Calculated properties

r2SCAN gives ordered Rb$_{2}$Zr$_{0.5}$Ti$_{0.5}$Bi$_{2}$ (I222) a transverse elastic wave velocity in the polycrystal of 1.086 km/s and an elastic-constant Debye temperature T$_{D}$ of 102.4 K.
r2SCAN predicts that La2Ir3AlSi4 (P-4m2) (at 1.5 GPa) has an average volume per atom of 17.8 A^3/atom.
HSE06 gives Hf$_{2}$N$_{6}$Nb$_{3}$Ru (Amm2) an enthalpy of formation of -1.00 eV atom⁻¹.
r2SCAN gives ordered MgSn$_{0.75}$Ge$_{0.25}$N$_{2}$ (P1) a hole eff. mass (directional harmonic avg.) of 0.534 m_e.
vdW-DF-cx predicts that Se$_{5}$V$_{2}$ (Pmmn) (remark: doubtful: the gap is so narrow that the bands may be inverted) has a m$_{e}$* of 0.90 m_e.
r²SCAN+D3(BJ) gives PtS$_{3}$Se$_{3}$Sn$_{2}$ (P3m1) ([1$\bar{1}$00] axis strained by +1%, remaining dimensions unchanged) an E(ε) − E(0) of 0.974 meV per atom and a uniaxial stress (tension positive) of 1.411 GPa.
HSE06+D3 predicts that LiOTl (P6$_{3}$mc) has a theoretical direct gap E$_{g}$,dir of 2.067 eV and a ΔE relative to Pmmn of 110.1 meV per atom.
LDA (VWN) predicts that EuPdGe3 (I4mm) (remark: doubtful: the average over energy may be far from the value at the Fermi level itself, and can even change the other way) has an average DOS within approximately ±0.2 eV of the Fermi level of 0.696 states/eV per atom and a spin polarization near E$_{F}$ of 51.05 %.
PBEsol predicts that PbTiAs2O8 (C2/m) (+1.5% biaxial strain in the (010) plane) (remark: doubtful) has a hole eff. mass (directional harmonic avg.) of 1.094 m_e.
r2SCAN predicts that Al$_{7}$Mn$_{2}$ (C2/m) has an average volume per atom of 14.3 A^3/atom.
LAK predicts that Mn$_{2}$NiZn$_{3}$ (P4/mmm) has an average DOS within approximately ±0.2 eV of the Fermi level of 0.581 states/eV per atom, a spin polarization near E$_{F}$ of -35.82 % and a highest spin magnetic moment among all atomic sites of 3.681 Bohr magnetons.
r2SCAN gives ordered BaSrSi$_{0.5}$Ge$_{0.5}$ (P$\bar{4}$m2) a C$_{33}$ of 57.41 GPa, a C$_{44}$ of 9.68 GPa, a Poisson's ratio (Hill) of 0.275, a longitudinal wave velocity of the polycrystalline aggregate of 3.444 km/s, a transverse elastic wave velocity in the polycrystal of 1.917 km/s and an elastic-constant Debye temperature T$_{D}$ of 185.4 K.
r2SCAN predicts that Ge$_{4}$Si$_{7}$Sn (P3m1) has an average volume per atom of 22.0 A^3/atom.
TPSSh gives La2GeBr2 (P-3m1) (+3.38% shear strain between [1-100] and [11-20]) a theoretical direct gap E$_{g}$,dir of 0.698 eV.
optB88-vdW predicts that Co$_{2}$GaHf$_{2}$Pt$_{2}$Zn (P$\bar{4}$m2) (+2.25% [110] uniaxial strain) has an average DOS within approximately ±0.2 eV of the Fermi level of 0.596 states/eV per atom, a spin polarization near E$_{F}$ of -8.89 % and a highest spin magnetic moment among all atomic sites of 0.798 Bohr magnetons.
r2SCAN gives AgIr$_{2}$Zn$_{5}$ (I4/mmm) an average volume per atom of 14.1 A^3/atom.
r2SCAN gives BaTaNO2 (P4/mmm) a length of lattice vector a of 4.104 Å, a length of lattice vector c of 4.107 Å, a density of 8.742 g/cc and an average nearest-neighbor distance of 2.223 Å.
r2SCAN predicts that CsAsF4 (C2) has an average volume per atom of 21.0 A^3/atom. As measured, CsAsF4 (P21) has a volume of 21.10 Å³/atom (diffraction).
r2SCAN predicts that Cl$_{8}$Mn$_{3}$Na$_{2}$ (R$\bar{3}$m) (parallel spins) has an average volume per atom of 24.0 A^3/atom. Experiment gives Cl8Mn3Na2 (R-3m) a volume of 24.19 Å³/atom (diffraction).
HSE06 gives Ca$_{2}$O$_{4}$Pt (Cmmm) (under 6 GPa pressure) (remark: doubtful) a hole eff. mass (directional harmonic avg.) of 1.621 m_e.
GAM predicts that LaIrCoO6 (P312) (at 8 GPa) has an average volume per atom of 12.5 A^3/atom.
PBEsol+U predicts that LiCrS2 (C2/m) (at 6 GPa) has a magnetic moment per atom of 0.00 Bohr magnetons per atom.
MACE-MPA-0 (machine-learned potential) gives CrPd$_{5}$Te (P4/mmm) (under 16 GPa pressure) an average volume per atom of 15.6 A^3/atom.
r2SCAN gives CdCl$_{6}$Pb (R$\bar{3}$) (remark: doubtful: two programs disagree under PBEsol) a hole eff. mass (directional harmonic avg.) of 2.490 m_e.
r2SCAN predicts that ordered Mg$_{0.5}$Zn$_{0.5}$Se (P$\bar{6}$m2) (+3% [0001] uniaxial strain) (remark: without LO-TO splitting) has a highest-frequency Γ mode without LO–TO splitting of 340 cm⁻¹.
HSE06+D3 gives C$_{6}$H$_{10}$Cl$_{4}$N$_{4}$Pd (P$\bar{1}$) (under 1.5 GPa pressure) an average volume per atom of 11.6 A^3/atom.
r2SCAN gives Se$_{3}$Sr$_{2}$ (P$\bar{1}$) (remark: doubtful) a hole eff. mass (directional harmonic avg.) of 0.870 m_e.
PBEsol predicts that BaH4O2Br2 (C2/m) has an enthalpy of formation of -1.50 eV atom⁻¹. Experimentally, BaH4O2Br2 (C2/c) has a formation enthalpy of -1366 kJ/mol, or -1.573 eV/atom (table of standard values taken from Lange's Handbook).
HSEsol gives chalcopyrite silver aluminum telluride (-3% (100) biaxial strain) a theoretical direct gap E$_{g}$,dir of 2.037 eV. As measured, unstrained AgAlTe2 (I-42d) has a band gap of 2.3 eV.
DD-RSH-CAM predicts that C$_{12}$H$_{12}$S$_{4}$ (P2$_{1}$/c) (under 4 GPa pressure) has a theoretical direct gap E$_{g}$,dir of 2.627 eV.
PBEsol gives Co$_{3}$Pt$_{8}$ (C2/m) a magnetic moment per atom of 0.77 Bohr magnetons per atom.
RS-DDH predicts that NO$_{3}$Sr$_{2}$Ta (Immm) ((001) plane strained biaxially by +3%, remaining dimensions unchanged) has a theoretical energy band gap of 1.92 eV.